Calculated properties

We ran SevenNet-0 (machine-learned potential) on tetragonal ordered PdS0.5Se0.5 (space group P-4m2) and found that its volume is 21.1 Å³/atom.

We ran SevenNet-0 (machine-learned potential) on monoclinic Zn3Pd8 (space group C2/m) and found that its volume is 15.1 Å³/atom.

We ran DFT-PBEsol on HfPdP (space group P-62m) and found that its volume is 15.3 Å³/atom.

We ran PET-OMat-S (machine-learned potential) on tetragonal GaPt2Cr (space group P4/mmm) and found that its volume is 15.0 Å³/atom.

We ran DFT-r2SCAN on rhombohedral NiCo3Ta2Si6 (space group R3m) (at 12 GPa) and found that its volume is 13.0 Å³/atom.

We ran DFT-PBEsol on hexagonal ordered TiP0.5Sb0.5 (space group P6_3/mmc) (-2% [11-20] uniaxial strain) and found that its volume is 17.3 Å³/atom.

We ran MACE-MPA-0+D3(BJ) (machine-learned potential) on orthorhombic Ca2CdPBi (space group Cmc2_1) and found that its volume is 26.1 Å³/atom.

When PbSn2ZnTe4 (space group P4mm) is calculated with PET-OMAD-S (machine-learned potential), the volume is 29.7 Å³/atom.

When monoclinic BiCoHf3 (space group P2_1/m) is calculated with PET-OMat-S (machine-learned potential), the volume is 21.5 Å³/atom.

When tetragonal NiK2Cl5 (space group I4mm) is calculated with DFT-r2SCAN, the volume is 27.4 Å³/atom.

In experiments on C10H4F3NO2S (P21/c) at ambient pressure, the volume is 11.35 Å³/atom (120 K, diffraction). When monoclinic C10H4F3NO2S (space group P2_1/c) (at 6 GPa) is calculated with rVV10, the volume is 8.9 Å³/atom.

We ran DFT-PBEsol on monoclinic ZnHgCd2S4 (space group Pm) and found that its volume is 23.5 Å³/atom.

We ran PET-OMat-S (machine-learned potential) on orthorhombic WRh2MnO8 (space group Cmmm) and found that its volume is 11.2 Å³/atom.

We ran PET-OMat-S (machine-learned potential) on trigonal Mg5CdS6 (space group P3m1) and found that its volume is 23.6 Å³/atom.

When tetragonal Be3Cd2Te5 (space group I-4m2) is calculated with DFT-HSE06, the volume is 27.1 Å³/atom.

As measured, unstrained SiSe2 (Ibam) has a volume of 28.28 Å³/atom (diffraction). We ran r²SCAN+D3(BJ) on orthorhombic SiSe2 (space group Ibam) (+1.5% biaxial strain in the (001) plane) and found that its volume is 28.8 Å³/atom.

We ran optPBE-vdW on tetragonal Zn8Pt (space group I4/mmm) and found that its volume is 15.0 Å³/atom.

When layered LiNiO2 (space group R-3m) (at 2 GPa) is calculated with MACE-MPA-0 (machine-learned potential), the volume is 8.5 Å³/atom.

When BaPd2Ga (space group R-3m) (-0.5% biaxial strain in the (0001) plane) is calculated with MACE-MPA-0 (machine-learned potential), the volume is 24.1 Å³/atom.

When trigonal InSb4Se7 (space group P-3m1) is calculated with optPBE-vdW, the volume is 28.2 Å³/atom.

When rhombohedral MoTiS3Se (space group R3m) is calculated with rVV10, the volume is 19.6 Å³/atom.

We ran MACE-MPA-0 (machine-learned potential) on tetragonal Al4Ni5Mn (space group P4/mmm) and found that its volume is 12.1 Å³/atom.

When orthorhombic ordered Sn0.4Ge0.3Si0.3 (space group Imm2) (ε_biax = -3% in the (001) plane) is calculated with PET-OMat-S (machine-learned potential), the volume is 26.5 Å³/atom.

In experiments on Ni (Fm-3m), the volume is 10.94 Å³/atom (293 K, diffraction). We ran DFT (LDA) on Ni and found that its volume is 10.0 Å³/atom.